When In4Bi (P-3m1) (+1.6% uniaxial strain along [1-100]) is calculated with GGA-PBEsol, the volume is 27.0 Å³/atom.
When GeSi3 (P3m1) (+2.4% biaxial strain in the (0001) plane) is calculated with HSE, the calculated band gap is 0.93 eV.
We ran GGA-PBEsol on AuSeO3 (P21/m) and found that its volume is 13.4 Å³/atom.
We ran DFT-LDA on MoRuAu (I4mm) and found that its density of states within about 0.2 eV of the Fermi level is 0.884 states/eV per atom and its mean Fermi velocity is 2.404 10⁵ m/s.
When In4Ag4Ti3Zr (No. 215) is calculated with GGA-PBEsol, the formation energy is 0.03 eV/atom.
We ran OFR2 on Y2La3Mg (No. 123) (+1.5% uniaxial strain along [110], other dimensions held) and found that its density of states within about 0.2 eV of the Fermi level is 1.490 states/eV per atom, its energy relative to the unstrained cell is 1.074 meV/atom and its uniaxial stress, positive in tension is 0.771 GPa.
When Al3InAsBi3 (No. 25) is calculated with SevenNet-l3i5 (machine-learned potential), the shear modulus (Hill average) is 12.13 GPa, the Young's modulus (Hill average) is 33.06 GPa, the highest zone-centre vibration of the computed cell is 271.6 cm⁻¹, the energy of mixing from Al4AsBi3 and In4AsBi3 in the Pmm2 structure is 11.53 meV/atom, the Poisson's ratio (Hill average) is 0.363 and the longitudinal speed of sound in a polycrystal is 3.153 km/s.
We ran r²SCAN on LiKGeCl6 (No. 216) (remark: without LO-TO splitting) and found that its highest zone-center phonon frequency is 326 cm-1.
We ran r²SCAN on Li2Mg2InGaO6 (C2) and found that its formation energy is -2.34 eV/atom.
When Rh2Nb (No. 65) is calculated with r²SCAN, the density is 11.08 g/cm³, the mean distance to the nearest neighbour is 2.692 Å, the lattice constant a is 3.899 Å, the lattice constant b is 11.99 Å, the lattice constant c is 3.830 Å and the mean distance from the Nb site to its 12 nearest neighbours is 2.785 Å.
We ran GGA-PBEsol on Ta2SiP3 (No. 115) and found that its formation energy is -0.69 eV/atom.
We ran HSE on TiNb2SiC4 (No. 156) (+2.4% uniaxial strain along [11-20], other dimensions held) and found that its calculated band gap is 0.00 eV.
We ran SevenNet-l3i5 (machine-learned potential) on WVZrSnS8 (P-1) and found that its shear modulus (Hill average) is 17.08 GPa, its Young's modulus (Hill average) is 43.38 GPa, its Poisson's ratio (Hill average) is 0.270, its longitudinal speed of sound in a polycrystal is 3.485 km/s, its transverse speed of sound in a polycrystal is 1.956 km/s and its elastic Debye temperature is 232.2 K.
When RhMo (No. 123) is calculated with r²SCAN, the lowest optical phonon at the zone centre (negative if imaginary) is 145.9 cm⁻¹, the resistivity from phonons at 300 K (in the basal plane) is 6.896 μΩ cm, the resistivity from phonons at 300 K (along c) is 6.452 μΩ cm, the electron-phonon coupling constant λ is 0.363 and the electrons' mean free path at 300 K is 13.12 nm.
We ran SevenNet-0 (machine-learned potential) on cubic boron phosphide (+4.5% shear strain between [110] and [001]) (remark: without LO-TO splitting) and found that its highest zone-center phonon frequency is 576 cm-1. In experiments on unstrained BP (zinc blende, F-43m), the highest zone-centre phonon is 794 cm⁻¹ (300 K, Raman scattering).
We ran vdW-DF-cx on HfYP2 (No. 12) and found that its calculated band gap is 0.00 eV.